Compound; Space group; System; experiment; Method; Remark; Result
Bi3SbTe6; Pm; sheet, 3 layers; -; PBE+D3(BJ); doubtful; E_vac − E_CBM 4.47 eV
CoGe2Ir; No. 4; -; -; MACE-MPA-0 (machine-learned potential); -; formation energy per atom -0.19 eV/atom
ordered In0.5Ga1.5O3; No. 146; -; -; PBEsol; -; "direction-averaged optical dielectric constant 4.588; zero-frequency electronic refractive index (directional average) 2.142; linear birefringence (e-ray index minus o-ray index) -0.037"
gallium-I (010) surface; -; 11.5 Å thick; -; PBEsol; doubtful; electronic density of states near the Fermi level (within about 0.2 eV) 0.537 states/eV per atom
CoRu; R-3m; (11-20) surface, 7.7 Å film; -; LDA; -; "electronic density of states near the Fermi level (within about 0.2 eV) 1.625 states/eV per atom; spin polarisation near the Fermi level -1.54 %; maximum site-projected spin moment 1.319 Bohr magnetons"
GeSiW (110) surface; No. 107; 13.9 Å thick; -; PBE; -; work function Φ 4.33 eV
SnO; Pnma; sheet, 2 layers; SnO (P4/nmm): ionisation energy 4.65 eV (film, p-type, measured in air, photoelectron spectroscopy in air); HSE06; -; E_vac − E_VBM 5.73 eV
Au2Cu (0001) surface; No. 164; 19.8 Å thick; -; PBEsol; -; "average nearest-neighbor distance 2.653 Å; distance between the top and bottom atomic planes of the slab 17.50 Å; minimum atomic pair distance r_min 2.650 Å"
cubic perovskite potassium tantalate; -; -; band gap 3.5 eV (powder, diffuse reflectance); rSCAN; -; computed bandgap 2.53 eV
Cd2HgS2Te; No. 156; -; -; PBEsol; -; computed bandgap 0.00 eV
IK3Mo2O7; No. 194; niobium atom occupying a molybdenum lattice site, 1 out of 4; -; revPBE; doubtful: it includes the strain energy of another functional's geometry; substitution energy 0.03 eV
argutite (germanium dioxide); -; (100) face, 11.1 Å thick; -; PBE; -; E_vac − E_VBM 8.22 eV